DFT results

1. orthorhombic TiTaSi2 in #26: PET-OMat-S (machine-learned potential) bulk modulus B 174 GPa
2. monoclinic SrAs3 in #12: HISS+SOC cell volume per atom 25 Å^3/atom
3. orthorhombic Pt2Co5NiGe4 in #42: HSE (remark: doubtful: the cell isn't fully relaxed) theoretical electronic band gap 0.0 eV
4. 4H-ZnS in P63mc, +2.4% biaxial strain in the (0001) plane: PET-OMat-S (machine-learned potential) average κ_L at 300 K 17.72 W/m-K, in-plane (⊥ c) lattice thermal conductivity at 300 K 17.97 W/m-K, c-axis lattice thermal conductivity at 300 K 17.23 W/m-K, average κ_L at 300 K (isotopically pure) 18.51 W/m-K [experiment: unstrained ZnS (phase not stated): thermal conductivity = 27 W/(m K) (polycrystal, CVD, multispectral grade), thermal conductivity = 27 W/(m K) (grade ZnS(m)); unstrained ZnS (wurtzite, P63mc): thermal conductivity = 27 W/(m K) (in the basal plane)]
5. ScCuGa2 in R-3m: r²SCAN density of states within about 0.2 eV of the Fermi energy 0.367 states/eV per atom, average v_F 6.680 10⁵ m/s, free-carrier plasma energy averaged over all directions 5.189 eV, Drude ħω_p (ab-plane component) 5.333 eV, c-axis Drude plasma frequency 4.888 eV, ρ_0λ averaged over transport directions 12.84 10⁻¹⁶ Ω m²
6. La2Zn2Al4SiGe in Amm2: r²SCAN cell volume per atom 20 Å^3/atom
7. MgZn2O3 in P3m1: GGA-PBEsol minimum optical phonon frequency ω_min at the Γ point (imaginary modes negative) 82.95 1/cm, average κ_L at 300 K 34.75 W/m-K, in-plane (⊥ c) lattice thermal conductivity at 300 K 38.29 W/m-K, c-axis lattice thermal conductivity at 300 K 27.68 W/m-K, average κ_L at 300 K (isotopically pure) 37.48 W/m-K
8. monoclinic Y2ScCu2AgO6 in #5: r²SCAN static k value 12
9. tetragonal AgLa2Y in #123: optB88-vdW density of states within about 0.2 eV of the Fermi energy 1.164 states/eV per atom
10. BiSBr in P3m1: SevenNet-0+D3(BJ) (machine-learned potential) cell volume per atom 29 Å^3/atom [experiment: BiSBr (Pnma): volume = 26.00 Å³/atom (diffraction)]
11. triclinic CuSnF6 in #2, -4.5% uniaxial strain along [010], other dimensions held: r2SCAN+rVV10 max. atomic spin moment m_s 0.815 μ_B, strain-induced change in total energy 4.926 meV per atom, uniaxial tensile stress (negative in compression) -3.022 GPa
12. tetragonal Sr2AlSbO6 in #87: HSE theoretical E_g^dir 4.279 eV
13. cubic PdSn2 in #225: LDA (remark: without LO-TO splitting) highest optical phonon frequency at Γ 145 1/cm
14. rhombohedral ZnSi in #166, on the lattice of ZnAl: vdW-DF-cx theoretical electronic band gap 0.0 eV
15. zinc-blende InN, +2.4% biaxial strain in the (001) plane: GGA-PBEsol strain-induced change in total energy 6.616 meV per atom, mean biaxial stress (tension positive) 2.855 GPa
16. FeV in Pm-3m, -3% biaxial strain in the (001) plane, other dimensions held: rSCAN (remark: doubtful) density of states within about 0.2 eV of the Fermi energy 0.916 states/eV per atom, average v_F 3.605 10⁵ m/s, spin polarisation of the electronic states near the Fermi level 41.02 %, max. atomic spin moment m_s 2.034 μ_B, strain-induced change in total energy 18.53 meV per atom, mean biaxial stress (tension positive) -9.438 GPa [experiment: unstrained FeV (Pm-3m): ordered moment = 0.9 μB (for Fe, ordered alloy, sublattice average, slight atomic disorder, neutron diffraction)]